Computed values

r2SCAN+SOC predicts that AgGa2IS3 (space group Cm, no. 8) (remark: doubtful) has a direction-averaged hole mass m_h (harmonic mean) of 1.027 mₑ. PET-OMat-S (machine-learned potential) predicts that barium calcium zinc germanide (BaCaZn2Ge2) (space group P-3m1, no. 164) has a lowest optical-branch frequency at the BZ center (negative for an imaginary mode) of 55.61 cm^-1. r2SCAN predicts that ZnCdSe2 (space group Cmmm) has a calculated electronic band gap of 1.43 eV. Experiment gives ZnCdSe2 (alloy, F-43m) a band gap of 2.1 eV (experimental value quoted from Adachi's 2009 compilation). HSE06 predicts that Al2As2GaP (space group I-4m2, no. 119) (uniaxial [001] strain of +1%) has a calculated E_g (direct) of 2.254 eV. r2SCAN+D4 predicts that As2Ga4PSb (space group R3m, no. 160) has a formation energy per atom of -0.36 eV per atom. PBEsol predicts that zinc silicide (Zn2Si) (space group P-3m1, no. 164) has a Hill-averaged shear modulus G_H of 7.36 GPa, a Hill-averaged Young's modulus of 21.50 GPa, a Poisson's ratio (Hill) of 0.461, a longitudinal sound velocity v_l (polycrystalline) of 4.086 km s⁻¹, a transverse wave speed c_T in a polycrystalline solid of 1.095 km s⁻¹ and a Debye characteristic temperature from elastic data of 153.1 K. PET-OMat-S (machine-learned potential) predicts that Ga2Li2SeTe3 (space group C2, no. 5) has a lowest optical-branch frequency at the BZ center (negative for an imaginary mode) of 52.31 cm^-1. PBEsol predicts that LaCdGa2Al intermetallic (space group I-4m2, no. 119) has a bulk elastic modulus of 76 GPa. r2SCAN predicts that francium lutetium oxide (FrLuO2) (space group P63/mmc, no. 194) has an electron effective mass of 0.39 mₑ. rSCAN gives NaGaAs (space group C2/m) (at 6 GPa) a calculated electronic band gap of 0.71 eV. HSE06 gives Al2As2In2PSb (space group Pm, no. 6) a calculated E_g (direct) of 1.292 eV. rev-vdW-DF2 gives sodium silver antimonide (Na3Ag3Sb2) (space group R-3m, no. 166) (remark: doubtful: the gap is so narrow that the bands may be inverted) an electron effective mass of 0.23 mₑ. r2SCAN predicts that Sr4MgAg intermetallic (space group P4/mmm, no. 123) has a volumetric mass density of 3.303 g/cm^3, an average nearest-neighbor distance of 3.513 angstrom, a unit cell dimension a of 4.041 angstrom, a lattice constant c of 14.86 angstrom and an average first-shell bond length around the Sr site of 3.861 angstrom. HSE06 gives barium yttrium tantalum oxide (Ba2YTaO6) (space group C2/m, no. 12) a calculated E_g (direct) of 5.088 eV. Experiment gives Ba2YTaO6 (Fm-3m) a band gap of 4.6 eV (powder, diffuse reflectance). LDA predicts that wurtzite BeO (space group P63mc) (-0.75% biaxial strain in the (11-20) plane) has a mean atomic volume of 6.7 Å3/atom. Experimentally, unstrained BeO (P63mc) has a volume of 6.90 Å³/atom (diffraction). BEEF-vdW gives tau-AlMn (uniaxial [100] strain of -1%) a lowest optical-branch frequency at the BZ center (negative for an imaginary mode) of 282.4 cm^-1. AM05 gives MoAu3 intermetallic (space group Pmmn, no. 59) (remark: doubtful: it includes the strain energy of another functional's geometry) a formation energy per atom of 0.31 eV per atom. vdW-DF3-opt2 predicts that CaFHO (space group R3m, no. 160) (+1.6% (0001) biaxial strain, out-of-plane dimension fixed) has a calculated E_g (direct) of 4.683 eV. PBEsol gives AlAs2In3Sb2 (space group Cmm2, no. 35) (uniaxial [010] strain of +0.5%) a strain energy of 0.151 meV atom⁻¹ and an axial stress under uniaxial loading (tensile positive) of 0.338 GPa. PBEsol predicts that HgMg2SeTe3Zn (space group Cm, no. 8) has a longitudinal sound velocity v_l (polycrystalline) of 3.421 km s⁻¹, a transverse wave speed c_T in a polycrystalline solid of 1.669 km s⁻¹ and a Debye characteristic temperature from elastic data of 178.5 K. LDA predicts that defect chalcopyrite Ga2MnSe4 has a mean atomic volume of 23.4 Å3/atom. As measured, Ga2MnSe4 (I-4) has a volume of 24.76 Å³/atom (diffraction). r2SCAN predicts that LiNbO3-type O3SnZn ((11-20)-plane biaxial strain: +3%) (remark: without LO-TO splitting) has a highest-frequency Γ mode without LO–TO splitting of 671 cm^-1. M11-L predicts that PSSe2Zn (space group P-1, no. 2) has a calculated E_g (direct) of 2.198 eV. r2SCAN predicts that kotulskite (PdTe) (space group P63/mmc) (+0.5% biaxial strain in the (0001) plane) has a lowest optical-branch frequency at the BZ center (negative for an imaginary mode) of 68.65 cm^-1.